DFT results

Q: What does SCAN give for spinel sodium tungstate?
A: The lattice parameter a is 9.029 angstrom.
In experiments on it, a = 9.13 Å (298 K, time-of-flight neutron powder diffraction).

Q: What does BEEF-vdW give for lacunar spinel GaV4S8 [F-43m, cubic]?
A: The lattice parameter a is 9.772 angstrom.
Measurements on it find a = 9.665 Å (295 K, synchrotron powder X-ray diffraction).

Task: estimate the rVV10 result for MgBr2 [P-3m1].
Answer: lattice parameter a 3.875 angstrom and lattice constant c 6.234 angstrom
Experimentally, it has a = 3.818, c = 6.202 Å (hexagonal).

Q: What does BLYP give for UB4 (uranium tetraboride) [P4/mbm, tetragonal]?
A: The lattice parameter a is 7.111 angstrom and the lattice constant c is 4.029 angstrom.
Measurements on it find a = 7.066, c = 3.97 Å (tetragonal, X-ray diffraction).

Q: What does PBE+D3 give for Na3AlF6 [P21/c]?
A: The lattice parameter a is 5.410 angstrom, the b lattice parameter is 5.631 angstrom, the lattice constant c is 9.469 angstrom and the crystallographic angle β is 124.59 °.
In experiments on it, a = 5.414 Å (monoclinic alpha phase, 295 K, P21/n setting, diffraction, on the paper's own axes).

Q: What does PBEsol give for PdSe (palladium(II) selenide) [P42/mbc, tetragonal]?
A: The lattice parameter a is 11.574 angstrom and the lattice constant c is 7.004 angstrom.
Measurements on it find a = 11.565, c = 6.998 Å.

Q: What does vdW-DF3-opt2 give for CsCl-type LuPd [Pm-3m, cubic]?
A: The lattice parameter a is 3.411 angstrom.
Experimentally, it has a = 3.415 Å (diffraction).

Task: estimate the vdW-DF-cx result for body-centered cubic vanadium.
Answer: lattice parameter a 2.962 angstrom
Experimentally, V (Im-3m) has a = 3.024 Å (298 K, X-ray diffraction).

Task: estimate the optB86b-vdW result for KNbO3 [Pm-3m].
Answer: lattice parameter a 4.004 angstrom
Measurements on KNbO3 (Pm-3m) find a = 4.007 Å (cubic perovskite).

Task: estimate the AM05 result for AgBiP2S6 [P-1, triclinic] (remark: it relaxed far from the starting structure).
Answer: lattice parameter a 6.401 angstrom, b lattice parameter 7.489 angstrom, lattice constant c 9.963 angstrom, α 96.32 °, crystallographic angle β 89.47 ° and γ 97.73 °
In the lab, AgBiP2S6 (P-1) shows a = 6.383, b = 7.144, c = 9.537 Å (single crystal, 298 K, single-crystal X-ray diffraction, on the paper's own axes).

Q: What does OFR2 give for Co2TiSi [Fm-3m, cubic]?
A: The lattice parameter a is 5.697 angstrom.
Experiment gives it a = 5.743 Å.

Q: What does PBE+D3 give for beta-NbPt3?
A: The lattice parameter a is 4.877 angstrom, the b lattice parameter is 5.546 angstrom, the lattice constant c is 9.297 angstrom and the crystallographic angle β is 100.69 °.
When NbPt3 (P21/m) is measured, b = 5.537 Å (on the paper's own axes).